NbVB8 in No. 12 | DFT-r2SCAN (remark: without LO-TO splitting) | highest phonon wavenumber at q = 0 (without LO–TO splitting) 884 cm⁻¹
Au2ZnCl4 in No. 121 | PET-OMat-S (machine-learned potential) (remark: without LO-TO splitting) | highest phonon wavenumber at q = 0 (without LO–TO splitting) 262 cm⁻¹
GeSiC2 in P-6m2, at 1.5 GPa | rev-vdW-DF2 (remark: without LO-TO splitting) | highest phonon wavenumber at q = 0 (without LO–TO splitting) 922 cm⁻¹
SrTiF6 in No. 166, biaxially strained by -2.25% in the (0001) plane, cell otherwise fixed | DFT-r2SCAN (remark: without LO-TO splitting) | highest phonon wavenumber at q = 0 (without LO–TO splitting) 655 cm⁻¹
MnFeAl2 in Fm-3m | DFT-PBEsol (remark: without LO-TO splitting) | highest phonon wavenumber at q = 0 (without LO–TO splitting) 353 cm⁻¹
LaIn2BiTe4 in No. 10 | DFT-PBEsol (remark: without LO-TO splitting) | highest phonon wavenumber at q = 0 (without LO–TO splitting) 137 cm⁻¹
M-type YTaO4, +3% axial strain in the [100] direction | PBE0 (remark: without LO-TO splitting) | highest phonon wavenumber at q = 0 (without LO–TO splitting) 822 cm⁻¹ [measured: unstrained YTaO4 (C2/c): highest zone-centre phonon = 825 cm⁻¹ (powder, Raman at room temperature)]
SrYGa4 in No. 119 | DFT-r2SCAN (remark: without LO-TO splitting) | highest phonon wavenumber at q = 0 (without LO–TO splitting) 251 cm⁻¹
Nb3Co in No. 223 | DFT-PBEsol (remark: without LO-TO splitting) | highest phonon wavenumber at q = 0 (without LO–TO splitting) 321 cm⁻¹
GeSi7 in Cm, -0.8% biaxial strain in the (001) plane | LC-ωPBE (remark: without LO-TO splitting) | highest phonon wavenumber at q = 0 (without LO–TO splitting) 568 cm⁻¹
Ga5P2As3 in No. 119, lattice fixed to that of In5P2As3 | GFN1-xTB (tight binding) (remark: without LO-TO splitting) | highest phonon wavenumber at q = 0 (without LO–TO splitting) 259 cm⁻¹
Fe2Co in P-3m1, -3% biaxial strain in the (0001) plane | DFT-PBEsol (remark: without LO-TO splitting) | highest phonon wavenumber at q = 0 (without LO–TO splitting) 323 cm⁻¹
Cs2TlInCl4 in No. 10 | DFT-r2SCAN (remark: without LO-TO splitting) | highest phonon wavenumber at q = 0 (without LO–TO splitting) 142 cm⁻¹
CrB-type YGe in No. 63, +0.8% (001) biaxial strain | DFT-HSE06 (remark: without LO-TO splitting) | highest phonon wavenumber at q = 0 (without LO–TO splitting) 208 cm⁻¹
wurtzite AlP | DFT-PBEsol (remark: without LO-TO splitting) | highest phonon wavenumber at q = 0 (without LO–TO splitting) 434 cm⁻¹
MnP-type VS, +1% (001) biaxial strain | CHGNet 0.3.0 (machine-learned potential) (remark: without LO-TO splitting) | highest phonon wavenumber at q = 0 (without LO–TO splitting) 386 cm⁻¹